DFT results

With HSE06, we obtain for Zr2TiAu in #123 a lowest q = 0 optical phonon frequency ν_opt (minus sign if imaginary) of 90.62 cm⁻¹.
Calculations on YRhPdIn in #216 with HSE06 yield an electronic DOS in a window of about ±0.2 eV centered on the Fermi energy of 0.559 states/eV per atom, a Fermi-surface average of vF of 5.802 10⁵ m/s, an elastic constant C11 of 112.3 GPa, an elastic constant C12 of 127.6 GPa and an elastic constant C44 of 48.99 GPa.
Calculations on Sc2Mn3Fe in R-3m with SevenNet-0 (machine-learned potential) yield an E_form of -0.2 eV per atom.
Calculations on LaIrH6 in #166 (-1.2% (11-20) biaxial strain) with r2SCAN+D3(BJ) yield a volume of 9 Å3/atom.
With r2SCAN, we obtain for HfSn4Se9Te in #156 (remark: doubtful: it includes the strain energy of another functional's geometry) an E_form of -0.6 eV per atom.
Calculations on TiWCN in I41md with PBEsol yield an E_form of -0.8 eV per atom.
With r2SCAN-L, we obtain for AlFeB2O6 in #148 (remark: not the ground state) a largest atomic spin magnetic moment of 4.063 Bohr magnetons.
With MACE-MPA-0 (machine-learned potential), we obtain for AgScZr2 in P4mm a volume of 22 Å3/atom.
Calculations on BeZnSTe in #160 (uniaxial ε_[0001] = +1.6%, ε⊥ = 0) with PBEsol yield a total energy per atom referenced to zero strain of 1.980 meV per atom and a longitudinal stress in uniaxial tension (+) or compression (−) of 2.198 GPa.
With rev-vdW-DF2, we obtain for Lu2CuAl3 in #156 a volume of 19 Å3/atom.
Calculations on BaCa3Te4 in Cmmm with SevenNet-l3i5+D3(BJ) (machine-learned potential) yield a lowest q = 0 optical phonon frequency ν_opt (minus sign if imaginary) of 41.46 cm⁻¹.
With CHGNet 0.3.0+D3(BJ) (machine-learned potential), we obtain for 1T-stannic sulfide (+0.8% (10-10) biaxial strain) (remark: without LO-TO splitting) a maximum zone-center phonon frequency (no LO-TO splitting) of 271 cm⁻¹. As measured, unstrained SnS2 (P-3m1) has a highest zone-centre phonon of 339 cm⁻¹ (single crystal, room-temperature far-infrared reflectivity).